Crystal & Symmetry & System & Theory & Remark & Result & observed \\
\hline
Co2TbB2(1 0 0) & I4/mmm & film thickness 3.5 Å & LDA+U & not the ground state & work function 3.61 eV & - \\
Zr8C4O & P-4m2 & neutral missing carbon atom (site 3 of 3), cell size N_atoms = 26 & HSE06 & - & density of states within about 0.4 eV of the Fermi level 0.432 states/eV per atom & - \\
InRhLa & P31m & neutral lanthanum antisite on the indium site, cell size N_atoms = 27 & LDA & - & density of states within about 0.4 eV of the Fermi level 0.731 states/eV per atom & - \\
HfZn2O4 & Pbam & hafnium-site niobium, 1/4 substitution & LDA & - & net spin moment of the cell 0.938 μB; largest spin moment on one atom 0.707 μB & - \\
VCu2RbS4 & Ama2 & rubidium-site cesium, 1/4 substitution & DSH & - & calculated widest gap near the Fermi level 3.323 eV; calculated gap between filled and empty levels 3.323 eV & undoped VCu2RbS4 (Ama2): band gap 1.45 eV (optical measurement) \\
AlCuGe & F-43m & neutral interstitial aluminum, 24-atom supercell, elemental reference states & PBEsol & - & formation energy 1.88 eV & - \\
ScLa2Mg5(1 0 0) & I4/mmm & film thickness 5.0 Å & r2SCAN & doubtful: the cells may differ in a second way, such as a distortion that only some of them made, so their differences needn't come from the stated change & density of states within about 0.2 eV of the Fermi level 0.736 states/eV per atom & - \\
AuMg2Sr & Cmcm & - & r2SCAN+SOC & - & density of states within about 0.2 eV of the Fermi level 0.503 states/eV per atom & - \\
Sc4CS3 & I4/mmm & sulfur-site chlorine (site 2 of 2), 1/12 substitution & vdW-DF2 & doubtful: it includes the strain energy of another functional's geometry & substitution energy 1.45 eV & - \\
PtSSe & C2/m & sheet, 2 layers & rVV10 & - & cleavage energy 0.51 J/m² & - \\
Ga2SSeTe & Cm & sulfur-site phosphorus, 1/6 substitution & r2SCAN+SOC & - & substitution energy 1.44 eV & - \\
Sc2Ge2Te5(0 1 0) & Cm & film thickness 8.8 Å & r2SCAN & - & electron affinity 3.87 eV & - \\
CoNbP(10-10) & P-62m & film thickness 15.6 Å & PBEsol & - & surface energy 2.90 J/m² & - \\
AgNi6S8 & R-3 & sulfur-site chlorine (next to 1 Ag and 3 Ni), 1/16 substitution & PBEsol & - & substitution energy 0.11 eV & - \\
NiBaGe2(11-20) & R-3m & film thickness 4.1 Å & PBEsol & - & work function 3.19 eV & - \\
NbLaBa2O6 & R-3 & niobium-site molybdenum, 1/4 substitution & WC & - & net spin moment of the cell 1 μB; largest spin moment on one atom 0.642 μB & - \\